Computed values

Compound, Symmetry, System, Theory, Remark, Result, lab value
Al5P3As2, "R3m, No. 160", under biaxial strain of +4.5% in the (0001) plane, GFN1-xTB (tight binding), -, strain energy per atom 35.41 meV per atom; mean biaxial stress (tension positive) 5.439 GPa, -
Pb3HfZr2O9, P3m1, +1.5% biaxial strain in the (0001) plane, SevenNet-l3i5 (machine-learned potential), -, mean atomic volume 15.3 Å^3/atom, -
HfNb2CrC4, "R3m, No. 160", -, PBEsol, -, density of states within about 0.2 eV of the Fermi energy 0.448 states/eV per atom; spin polarisation of the electronic states near the Fermi level 23.99 %; largest on-site spin moment 1.440 μB, -
HfZrSeS3O2, -, "ultrathin sheet, both in-plane lattice constants changed by -2%", HSEsol, doubtful, ionization potential 5.64 eV, -
ScInN2, "C2/m, No. 12", -, PBEsol, -, "G_Hill 115.1 GPa; modulus of elasticity (Hill average) 288.4 GPa; Hill-averaged Poisson ratio 0.253; polycrystalline longitudinal elastic wave velocity vl 7.282 km/s; speed of sound (shear waves, polycrystal) 4.186 km/s", -
β-HgS, -, in the unit cell of CdS, Stillinger-Weber (force field), -, bulk modulus B 71 GPa, "HgS (P3221): bulk modulus 19.4 GPa (powder, high-pressure X-ray diffraction to 20 GPa)"
LaLuO3, "P2_1/m, No. 11", -, PBE+D3, -, calculated minimum direct band gap 4.102 eV, "LaLuO3 (perovskite, Pnma): optical gap 5.6 eV"
K2Sb2Al2O7, "P-3m1, No. 164", "[1-100], [0001] shear strain component = +3.6%", PBEsol, -, strain energy per atom 0.614 meV per atom; shearing stress 0.324 GPa, -
rutile SnO2, -, -, revPBE, -, mean atomic volume 13.2 Å^3/atom, volume 11.91 Å³/atom (diffraction)
cubic WO3, -, under biaxial strain of -0.5% in the (001) plane, r2SCAN, -, strain energy per atom 1.745 meV per atom; mean biaxial stress (tension positive) -3.636 GPa, -
Pt3Ge, "C2/m, No. 12", external pressure of 6 GPa, LDA, doubtful, density of states within about 0.2 eV of the Fermi energy 0.226 states/eV per atom, -
BaSrZrPbO6, "Pmmm, No. 47", -, PBE, -, CBM effective mass 0.30 m0, -
Hg2TeS, "R-3m, No. 166", in the unit cell of Pb2TeS, LAK, doubtful, ⟨vF⟩ 4.754 10⁵ m/s, -
Pb3ZrTi2O9, "P4/mmm, No. 123", -, SevenNet-l3i5 (machine-learned potential), -, mean atomic volume 13.4 Å^3/atom, -
SnSi3Ge4, "P-43m, No. 215", "+2% biaxial strain parallel to (001), zero out-of-plane strain", GFN1-xTB (tight binding), -, strain energy per atom 9.495 meV per atom; mean biaxial stress (tension positive) 2.998 GPa, -
Ru2PtCuAl2, "P4mm, No. 99", -, PBE, not the ground state, formation energy from the elements -0.34 eV atom⁻¹, -
LiLaIn6, "P4/mmm, No. 123", +1% axial strain in the [110] direction, PBEsol, -, density of states within about 0.2 eV of the Fermi energy 0.493 states/eV per atom, -
SnPtS2Se2, "P3m1, No. 156", -, HSE06@PBE, -, calculated minimum direct band gap 1.799 eV, -
MgNiO2, "C2/m, No. 12", -, r2SCAN, not the ground state, CBM effective mass 1.44 m0, -
CoSi, "Pmmn, No. 59", -, RPBE, -, magnetic moment per atom 0.20 μB/atom, -
HfO2, "P4_2/nmc, No. 137", under biaxial strain of -1.5% in the (001) plane, PBEsol, -, CBM effective mass 0.82 m0, -
bcc Fe, Im-3m, -1.5% biaxial strain in the (001) plane, PBEsol, -, calculated VBM–CBM gap 0.00 eV, "unstrained Fe (Im-3m): band gap 0 eV (a metal, no gap)"
Ga2NAs, "P3m1, No. 156", -, PBEsol, -, mean atomic volume 16.6 Å^3/atom, -
AgGa4, P-6m2, -, SevenNet-l3i5 (machine-learned potential), -, mean atomic volume 18.6 Å^3/atom, -